Computed values

* IrSi (space group Pnma, no. 62), (011) surface plane, outer planes as cut: Si2/Si2/Ir2/Ir2 at depths of 0.0/1.1/1.9/2.1 Å, axes: 5.6 × 3.3 × 6.3 Å: rev-vdW-DF2 (remark: not checked against measurements) vacuum work function 4.74 eV; vs measured: IrSi (Pnma): work function = 5.08 eV (photoemission in UHV)
* dissociative (e,2e) reaction of gas-phase NH2Br leading to neutral NH2 and the Br⁺ ion: ωB97M-V//ωB97X-D3(BJ) (remark: not checked against measurements) thermodynamic energy threshold E_thr at 0 K 13.81 eV
* TaN (space group P-6m2, no. 187), WC-type, uniaxial compression along [10-10], other stress components relaxed: RPBE compressive load per unit instantaneous area at 12% axial shortening 78.7 GPa, compressive load per unit instantaneous area at 14% axial shortening 90.5 GPa, compressive load per unit instantaneous area at 16% axial shortening 98.3 GPa, compressive load per unit instantaneous area at 16.6% axial shortening 99.2 GPa, compressive load per unit instantaneous area at 18% axial shortening 96.3 GPa
* amorphous multicomponent oxide with In, Ga and Zn cations in a mole ratio of 2:1:1, O vacancy holding one H (charge 0; as H on metal; the missing O was bonded to 3 In and 1 Zn; nearest metals Ga at 1.7 Å, In at 1.8 Å, In at 2.3 Å, Zn at 2.9 Å and In at 3.6 Å): r2SCAN (remark: not checked against measurements; a learned potential made the glass; this form is never the stable one in HSE06) overall ESR hyperfine broadening from In, Ga and H nuclei (standard deviation σ) 110.3 mT, residual In, Ga and H hyperfine-induced ESR width without the dominant nucleus (SD of the full spectrum about its centre) 59.1 mT, spin delocalization (participation ratio, fraction of the ~170-atom cell) 0.041
* a-In-Ga-O (cation ratio In:Ga = 3:1), metal with a share of the trapped electrons at an O vacancy (charge 0): r2SCAN (remark: such values missed their lab check; a learned potential made the glass; some sites may ionize in a larger cell) mean abs(C_Q) of ⁷¹Ga for 9 sites with Ga as that atom 16.1 MHz, minimum magnitude of C_Q(⁷¹Ga) over 9 such Ga sites 10.4 MHz, upper end of the range of unsigned ⁷¹Ga quadrupole couplings C_Q at 9 such gallium sites 21.6 MHz, 1σ width of the distribution of ⁷¹Ga quadrupolar coupling magnitudes C_Q over 9 sites where that atom is gallium 4.2 MHz
* conversion of surface-bound cyclo[C(CH2CH3)(O)CCCHCH] to cyclo[C(CH2CH3)(O)CCCCH] by O adatoms, with OH* as co-product, on Ru(10-15): rev-vdW-DF2 (remark: this method missed its lab check) activation energy relative to the separately adsorbed reactants 1.81 eV
* gas-phase reaction RuOF4 → RuOF3 + F: ωB97M(2)//PBE0-D3(BJ) (remark: not checked against measurements) reaction enthalpy ΔrH at T = 298 K 298.0 kJ mol⁻¹
* bare WC(0001), ending in W: r2SCAN+rVV10 vacuum work function 5.18 eV
* a-SiO2 (4.1 OH/nm²), etch step (*O)Si(OH)3 + HF(g) → *OH + SiF(OH)3(g) (HF breaking the last Si-O back bond; once the site has reacted with 2 H2O), surface Si with pre-reaction bonds to O of 1.61, 1.61, 1.63 and 1.65 Å, of which the 1.63 Å one breaks, lateral cell area 1.45 nm²: r2SCAN+rVV10 (remark: not checked against measurements; one patch of a glass that a learned potential made; one site of one small amorphous model; the surface is metastable, as it has a lower form) adsorption energy ΔE_ads of the unreacted species (more negative = more strongly bound) -0.70 eV, energy of the separated products relative to the separated reactants 0.25 eV, energy of the adsorbed products relative to the separated reactants -0.83 eV, desorption energy E_des of the volatile product 1.08 eV
* orthorhombic Hf0.5Zr0.5O2(100) slab supported on non-crystalline Al2O3, O atom (bonded to 2 Zr at 2.02 to 2.12 Å and 1 Hf at 2.12 Å; 2.1 Å into the orthorhombic Hf0.5Zr0.5O2 from the interface) in a stack: HSE06 (remark: one small model of the interface; the alloy is an ordered stand-in) ground-state O partial charge from intrinsic atomic orbitals -0.78 e
* Mo(110), with half a layer of O in threefold hollows (2×1), surface Mo atom (bonded to O and 10 Mo, and to O of the adsorbate; 1.1 Å below the adsorbate-free surface's top heavy atom) beside intact adsorbed BuOH, coverage 0.89 per nm²: r2SCAN+rVV10 bond length d(Mo-O) 2.05 Å, shortest Mo-Mo bond distance 2.59 Å, Mo-Mo bond length (max) 3.19 Å, substrate–adsorbate bond distance d(Mo–O) 2.36 Å
* Sr-doped tetragonal (P42/nmc) Hf0.5Zr0.5O2 with Sr on 6.25% of cation sites and compensating vacancies on 3.12% of O sites, coherent with the (111) plane of the polar phase at -2% biaxial strain, in its own most stable orientation, one SQS supercell (Hf15Zr15Sr2O62): r2SCAN+rVV10 (remark: the tetragonal cell is distorted, and is tetragonal only on average) density ρ 8.059 g/cm3, effective phonon frequency of the polar modes 265 1/cm
* the reaction CoH(PF3)4* + H* → Co(PF3)4* + H2* on Si-terminated CoSi2(111): harmonic transition-state theory on r2SCAN+rVV10//rev-vdW-DF2 (remark: the same calculation in rev-vdW-DF2 missed its lab check on barriers; the surface itself rearranges; probably too high; only an estimate, as no saddle converged) log10 of the reverse rate constant in s⁻¹ at 300 °C, per site at unit coverages 7.9
* Ta2AlC (space group P63/mmc), Cu on C's site: PBEsol on r2SCAN geometries (remark: not checked against measurements) dissolution energy of Cu with bulk Cu and diamond as reference states 5.07 eV
* H_i defect in amorphous In-Ga oxide, cation ratio In:Ga = 1:1, model 8 (180 atoms/cell): HISS (remark: a learned potential made the glass; the activation energy is too high, to judge by measurements; the highest saddle's energy is only estimated) percolation barrier for migration, referenced to the deepest site, charge +1 1.75 eV
* amorphous multicomponent oxide with In, Ga and Zn cations in a mole ratio of 1:1:2, Zn atom (neighbours O at 1.96, 1.98, 2.03 and 2.03 Å; nearest metal Zn at 3.08 Å; 2.02 Å from the defect) at an O vacancy (charge +1; the missing O was bonded to 2 Ga and 1 Zn; nearest metals Ga at 1.5 Å, Ga at 1.8 Å, Zn at 2.0 Å, In at 3.2 Å and Zn at 3.2 Å): LAK on r2SCAN geometries (remark: a learned potential made the glass; the structure isn't a minimum in HSE06; this form is never the stable one in HSE06) integrated s spin density within the atom's PAW sphere -0.004 electrons, p-orbital spin population in the atom's PAW sphere -0.002 electrons, d spin density integrated over the atom's PAW sphere 0.011 electrons
* Li (single atom) / free-standing pristine 1L GaS: HSE06+rVV10 on r2SCAN+rVV10 geometries (remark: the same calculation in r2SCAN+rVV10 missed its lab check) E_sheet + E_free atom − E_sheet+atom at the most stable site 1.18 eV, energy at the top of the pass-through barrier, relative to the atom far from the sheet -0.03 eV
* a regular Ga-O bond near the interface of amorphous HfO2 on amorphous InGa3Zn2O8, 1.6 Å into the amorphous InGa3Zn2O8 from interface 2, total charge 0, reaction: among the atoms of Ga-O + H2, a step that breaks Ga-O, In-O, In-O, Hf-O, Hf-H and H-H and forms In-H, O-Hf and O-H: HSE06 (remark: one path at one site in one model; the products have a lower arrangement; not checked against measurements) final-state energy relative to the isolated neutral site and gas-phase H2 1.75 eV
* extra Mo atom in organosilicate glass (SiCOH) with one methyl group to each Si, net charge +1, mean of the cells: r2SCAN (remark: the glass is a bond-switching model) Mo Bader charge, initial configuration of migration 1.28 e, net spin moment at the start of migration 3.7 Bohr magnetons, distance between Mo and the closest neighboring atom in the initial configuration for migration 1.86 Å, host strain energy at the start of the migration path 4.21 eV
* gaseous CS, name: carbon monosulfide: ωB97M-V without VV10//ωB97X-D3(BJ) (remark: not checked against measurements) static electronic polarizability (αxx + αyy + αzz)/3 4.26 Å^3
* the gas-phase reaction Al(tBu)3 + HF → Al(tBu)2F + isobutane: transition-state theory on r2SCAN-D4//PBE0-D3(BJ) (remark: not checked against measurements; the reactants first form a complex; the barrier from the reactants' complex may be much higher; at the collision or kT/h limit) base-10 logarithm of the per-molecule reaction rate in s⁻¹ at 200 °C and p(co-reactant) = 100 Pa 7.0
* gaseous GeHEt2⁻, singlet, anion of: diethylhydridogermanium: ωB97X-D3(BJ) Hirshfeld partial charge on germanium -0.22 e, Hirshfeld net atomic charge of the lone H substituent at the central Ge -0.16 e, stockholder (Hirshfeld) charge on each ethyl ligand -0.31 e
* CHCHCHCHCHO* → CHCHCHCCHO* + H* on Ir(111): harmonic transition-state theory on rev-vdW-DF2 (remark: this method missed its lab check on barriers) log10(k1/s⁻¹), forward step, T = 200 °C 9.2, log10(k1/s⁻¹), forward step, T = 300 °C 10.0, log10(k1/s⁻¹), forward step, T = 400 °C 10.5, log10 of the reverse rate constant in s⁻¹ at 300 °C, per site at unit coverages 6.5
* amorphous WO3 with 4.1 OH per nm² (a model of tungsten's native oxide), tetrakis(dimethylamido)hafnium adsorbed on a full inhibitor layer of (dimethylamino)trimethylsilane (bound by SiMe3(NMe2) + H* → SiC3H9* + C2H7N; 2.7 per nm²), 1.46 nm² cell, gas at 10 Pa: transition-state theory on rev-vdW-DF2//r2SCAN+rVV10 (remark: not checked against measurements; one patch of a glass that a learned potential made; with estimated vibrations) log10 of the equilibrium fractional coverage by the intact molecule at 250 °C, ignoring reactions -10.7